First-principles data

Task: estimate the r²SCAN result for CdLiBi (P4/nmm, no. 129).
Answer: DOS within ~0.2 eV of E$_{F}$ 0.291 states/eV per atom

Q: What does r2SCAN+rVV10 give for GeGa$_{2}$Te$_{4}$ (R-3m, no. 166) (+3% [0001] uniaxial strain)?
A: The DOS within ~0.2 eV of E$_{F}$ is 0.330 states/eV per atom.

Task: estimate the optB88-vdW result for TaNiSi (F-43m, no. 216).
Answer: DOS within ~0.2 eV of E$_{F}$ 0.749 states/eV per atom, mean magnitude of the group velocity on the Fermi surface 3.710 10⁵ m/s, G$_{Hill}$ 67.54 GPa, Hill Young's modulus E$_{H}$ 180.7 GPa, C$_{11}$ 270.2 GPa and C$_{12}$ 143.1 GPa

Task: estimate the GGA-PBE result for Hf (hafnium) (Fm-3m, no. 225).
Answer: DOS within ~0.2 eV of E$_{F}$ 1.496 states/eV per atom, mean magnitude of the group velocity on the Fermi surface 4.433 10⁵ m/s, Drude plasma energy ħω_p averaged over directions 6.178 eV and bulk resistivity × MFP, directional mean 6.322 10⁻¹⁶ Ω m²

Task: estimate the r²SCAN result for CoZnSi$_{2}$As$_{2}$ (R3m, no. 160).
Answer: DOS within ~0.2 eV of E$_{F}$ 0.434 states/eV per atom

Q: What does AM05 give for W$_{4}$Cr (R-3m, no. 166) (under biaxial strain of -1% in the (11-20) plane)?
A: The DOS within ~0.2 eV of E$_{F}$ is 0.542 states/eV per atom.

Task: estimate the RPBE result for Ni$_{2}$InSb (Immm, no. 71) (under an applied pressure of 4 GPa).
Answer: DOS within ~0.2 eV of E$_{F}$ 0.539 states/eV per atom and mean magnitude of the group velocity on the Fermi surface 4.549 10⁵ m/s

Q: What does WC give for B1 chromium nitride (remark: not the ground state)?
A: The DOS within ~0.2 eV of E$_{F}$ is 1.259 states/eV per atom, the mean magnitude of the group velocity on the Fermi surface is 2.154 10⁵ m/s, the spin polarization near the Fermi level is 68.26 % and the maximum local spin moment is 2.150 μ_B.
When CrN (Fm-3m) is measured, the ordered moment is 2.4 μB (for Cr, in the orthorhombic phase below the Néel point, by neutron diffraction).

Task: estimate the GGA-PBE result for ScGa$_{2}$AlO$_{6}$ (P4/mmm, no. 123).
Answer: DOS within ~0.2 eV of E$_{F}$ 0.628 states/eV per atom

Task: estimate the GGA-PBE result for rock-salt hafnium nitride (Fm-3m, no. 225).
Answer: DOS within ~0.2 eV of E$_{F}$ 0.300 states/eV per atom, mean magnitude of the group velocity on the Fermi surface 11.07 10⁵ m/s, G$_{Hill}$ 152.4 GPa, Hill Young's modulus E$_{H}$ 385.5 GPa, C$_{11}$ 602.2 GPa and C$_{12}$ 108.6 GPa
Experiment gives HfN (Fm-3m) a shear modulus of 141 GPa (isotropic average), a Young's modulus of 420 GPa (ceramic, 298 K, stoichiometric, porosity unknown), a C11 of 679 GPa (rock salt) and a C12 of 119 GPa (rock salt).

Q: What does PBE+SOC give for TiW (Cmmm) (+1.6% biaxial strain in the (010) plane)?
A: The DOS within ~0.2 eV of E$_{F}$ is 1.434 states/eV per atom and the mean magnitude of the group velocity on the Fermi surface is 3.679 10⁵ m/s.

Q: What does GGA-PBEsol give for ordered PdGe$_{0.5}$Si$_{0.5}$ (P2$_{1}$, no. 4) (under biaxial strain of +1.5% in the (100) plane)?
A: The DOS within ~0.2 eV of E$_{F}$ is 0.287 states/eV per atom and the average in-plane stress (σ$_{xx}$ + σ$_{yy}$)/2 (tensile > 0) is 2.260 GPa.

Q: What does AM05 give for Zr2CN (P4/mmm)?
A: The DOS within ~0.2 eV of E$_{F}$ is 0.249 states/eV per atom and the mean magnitude of the group velocity on the Fermi surface is 8.095 10⁵ m/s.

Task: estimate the GGA-PBEsol result for TaWC$_{2}$ (Pmm2, no. 25).
Answer: DOS within ~0.2 eV of E$_{F}$ 0.616 states/eV per atom and mean magnitude of the group velocity on the Fermi surface 3.679 10⁵ m/s

Q: What does PBE+D3(BJ) give for InNbS$_{4}$ (P-6m2, no. 187)?
A: The DOS within ~0.2 eV of E$_{F}$ is 0.974 states/eV per atom.

Task: estimate the DFT-LDA result for YPbPSe (P4/mmm, no. 123) (cell parameters taken from YPbPS) (remark: doubtful).
Answer: DOS within ~0.2 eV of E$_{F}$ 0.055 states/eV per atom

Q: What does DFT-LDA give for Ti$_{3}$WIrCu$_{5}$ (Amm2, no. 38) (under an applied pressure of 4 GPa)?
A: The DOS within ~0.2 eV of E$_{F}$ is 0.654 states/eV per atom.

Task: estimate the GGA-PBEsol result for MnPtPdNi (Pmmm).
Answer: DOS within ~0.2 eV of E$_{F}$ 0.938 states/eV per atom, mean magnitude of the group velocity on the Fermi surface 3.184 10⁵ m/s, spin polarization near the Fermi level 6.80 % and maximum local spin moment 3.501 μ_B

Task: estimate the DFT-LDA result for ordered YAl$_{2.5}$In$_{0.5}$ (I4/mmm, no. 139).
Answer: DOS within ~0.2 eV of E$_{F}$ 0.380 states/eV per atom

Task: estimate the DFT-LDA result for ordered TaS$_{0.5}$Se$_{1.5}$ (P3m1, no. 156).
Answer: DOS within ~0.2 eV of E$_{F}$ 0.780 states/eV per atom

Task: estimate the PBE+rVV10L result for fcc molybdenum.
Answer: DOS within ~0.2 eV of E$_{F}$ 1.259 states/eV per atom and mean magnitude of the group velocity on the Fermi surface 5.413 10⁵ m/s

Task: estimate the GGA-PBEsol result for ScCN (C2/m, no. 12) (cell parameters taken from ThCN).
Answer: DOS within ~0.2 eV of E$_{F}$ 0.856 states/eV per atom

Q: What does GGA-PBEsol give for HfNbN$_{2}$ (P4/mmm, no. 123) (+1% [100] uniaxial strain)?
A: The DOS within ~0.2 eV of E$_{F}$ is 0.426 states/eV per atom and the uniaxial stress σ (positive in tension) is 2.736 GPa.

Task: estimate the PBE+rVV10L result for In$_{2}$NP (P-6m2, no. 187) (remark: doubtful).
Answer: DOS within ~0.2 eV of E$_{F}$ 0.188 states/eV per atom

Task: estimate the GGA-PBEsol result for PtRuCuAl (Pmmm) (at 9 GPa).
Answer: DOS within ~0.2 eV of E$_{F}$ 0.741 states/eV per atom

Q: What does r2SCAN+D3(BJ) give for NbMoS$_{3}$Se (P3m1, no. 156) (under an applied pressure of 1 GPa)?
A: The DOS within ~0.2 eV of E$_{F}$ is 0.436 states/eV per atom.

Q: What does GGA-PBE give for a freestanding sheet of ordered W$_{0.5}$Mo$_{0.5}$Te$_{2}$ (+2% in-plane biaxial strain) (remark: doubtful)?
A: The DOS within ~0.2 eV of E$_{F}$ is 0.169 states/eV per atom.

Q: What does SCAN give for ordered Ta$_{0.5}$Nb$_{0.5}$N (Pmm2, no. 25)?
A: The DOS within ~0.2 eV of E$_{F}$ is 0.048 states/eV per atom.

Task: estimate the GGA-PBE result for Cu$_{7}$In$_{3}$ (C2, no. 5) (uniaxial [010] strain of +2%, laterally clamped).
Answer: DOS within ~0.2 eV of E$_{F}$ 0.273 states/eV per atom and energy difference ΔE with respect to the unstrained lattice 1.211 meV atom⁻¹

Q: What does GGA-PBEsol give for Zn$_{2}$Bi (P6$_{3}$/mmc, no. 194)?
A: The DOS within ~0.2 eV of E$_{F}$ is 0.459 states/eV per atom.

Q: What does GGA-PBE give for TiCoNiSi$_{6}$ (P3m1, no. 156) (under an applied pressure of 5 GPa)?
A: The DOS within ~0.2 eV of E$_{F}$ is 0.255 states/eV per atom.

Task: estimate the rSCAN result for CoB (cobalt monoboride) (Pnma, no. 62) (+2.4% [010] uniaxial strain) (remark: doubtful).
Answer: DOS within ~0.2 eV of E$_{F}$ 0.168 states/eV per atom